[r²SCAN] Cs2AlHF4 in P4/mmm: formation energy from the elements = -2.85 eV per atom
[an optimally tuned hybrid with spin-orbit coupling] α-zinc orthovanadate: theoretical VBM–CBM gap = 4.70 eV [experiment: band gap 2.96 eV (powder, UV-vis absorption edge with integrating sphere)]
[r²SCAN] perovskite YGaO3 in Pnma, (100) surface: ionization energy = 6.48 eV
[HSE06 with spin-orbit coupling where it matters, averaged at 300 K, over all directions] Ag2HgGeSe2S2 in C2: HSE06 mean hole effective mass m_h* = 0.94 m0
[r²SCAN] ThNbN3 in Cmcm: K_0 = 175 GPa
[r2SCAN+rVV10] Hf4O in Cmce, (010) surface: surface formation energy = 2.21 J/m^2
[r2SCAN+rVV10] BaAl2Sb2O7 in R32: formation energy from the elements = -2.58 eV per atom
[r²SCAN] MnNi3Ge2 in P63/mmc: formation energy from the elements = -0.27 eV per atom
[HSE] NaHoHf2O6 in Imm2: average volume per atom = 12.7 Å³ per atom
[r2SCAN+rVV10] Cd2SiS4 in I-4: K_0 = 42 GPa
[r²SCAN] platinum monoboride (PtB) in R-3m, N interstitial defect (N(i)): V(host + one N atom) − V(host) = 13.7 Å³, total magnetic moment of the cell with one extra N atom relative to the pristine cell = 0.00 μ_B
[r²SCAN] HgNiO2 in R-3m: elongation ratio of the Wulff shape = 2.35, flatness of the equilibrium crystal habit = 1, relative area of the most exposed facet family in the Wulff construction = 100 %, weighted surface energy γ̄ (Wulff shape) = 0.516 J/m^2, ΔE_f (5 nm particle) = -0.712 eV per atom
[r2SCAN+rVV10] BiSbTe2S in R3m: average volume per atom = 30.9 Å³ per atom
[r²SCAN] YScSb in P4/nmm: elongation ratio of the Wulff shape = 1, flatness of the equilibrium crystal habit = 1.164, weighted surface energy γ̄ (Wulff shape) = 0.99 J/m^2, ΔE_f (5 nm particle) = -0.802 eV per atom, sphericity of the Wulff shape = 0.91
[HSE] W17O47 in P2/m: theoretical VBM–CBM gap = 0.00 eV
[r²SCAN] Gd2ZrN3 in P-3m1: average volume per atom = 14.0 Å³ per atom
[r²SCAN] Mg2Rh3Si in R-3m: average volume per atom = 15.2 Å³ per atom
[the study of adsorption in HSE06+D4 (starting from r2SCAN+rVV10's structures)] chalcopyrite silver aluminum telluride(110) surface: O adsorption energy (HSE06+D4) = 0.71 eV, S adsorption energy (HSE06+D4) = -0.07 eV, difference in adsorption energies ΔE_ads(O) − ΔE_ads(S) from D4-corrected HSE06 = 0.786 eV
[r²SCAN] lanthanum niobate (LaNbO4) in P21/c: K_0 = 91 GPa [experiment: LaNbO4 (C2/c): bulk modulus 111 GPa (high-pressure study to 3.3 GPa)]
[r²SCAN] Ru2Be2Ga in P4/mbm: formation energy from the elements = -0.45 eV per atom
[HSE] ordered CuGaTe0.5Se1.5 in C2: theoretical smallest direct gap = 1.31 eV, theoretical fundamental gap including spin–orbit effects = 1.21 eV, D_calc = 5.58 g/cc, energy above the convex hull of competing phases = 14 meV per atom
[r2SCANh] ordered Ga3Sn0.125Si0.875CN3 in Cm: theoretical fundamental gap including spin–orbit effects = 3.56 eV, D_calc = 5.64 g/cc, energy above the convex hull of competing phases = 79 meV per atom
[r²SCAN] monazite-type calcium selenate: K_0 = 70 GPa
[r²SCAN] FeZn6 in Fm-3m: net magnetic moment μ = 0.00 μB/atom
[r²SCAN] ScHfN in P3m1: modulus of rigidity (G) = 73 GPa, elastic modulus (E) = 186 GPa
[r²SCAN] Nb3AlC2 in P63/mmc, (10-10) surface: WF = 3.95 eV
[the study of doping limits (r2SCAN, against HSE06's band edges)] CuCd2GaTe4 in I-4: p-type dopability limit above the valence band edge = 0.12 eV, depth of the n-type pinning level below the bottom of the conduction band = 0.33 eV, lower of the n-type and p-type doping limits = 0.12 eV
[r2SCAN+rVV10] CuScSe2 in C2/m, (001) surface: surface formation energy = 0.42 J/m^2
[G0W0 from r2SCAN, before the exciton] WMo3Se8 in P-6m2: theoretical fundamental gap from G0W0 without electron–hole interaction = 1.30 eV
[r2SCAN+rVV10] Hf2AsTe2 in R-3m: D_calc = 8.85 g/cc, energy above the convex hull of competing phases = -7 meV per atom, cohesive energy = 5.35 eV per atom, N(E_F) = 0.29 per eV per atom
[HSE] CaYO(BO3) in Pnma: theoretical smallest direct gap = 6.11 eV
[r²SCAN] normal spinel Mg2SnO4 in Fd-3m: average volume per atom = 11.2 Å³ per atom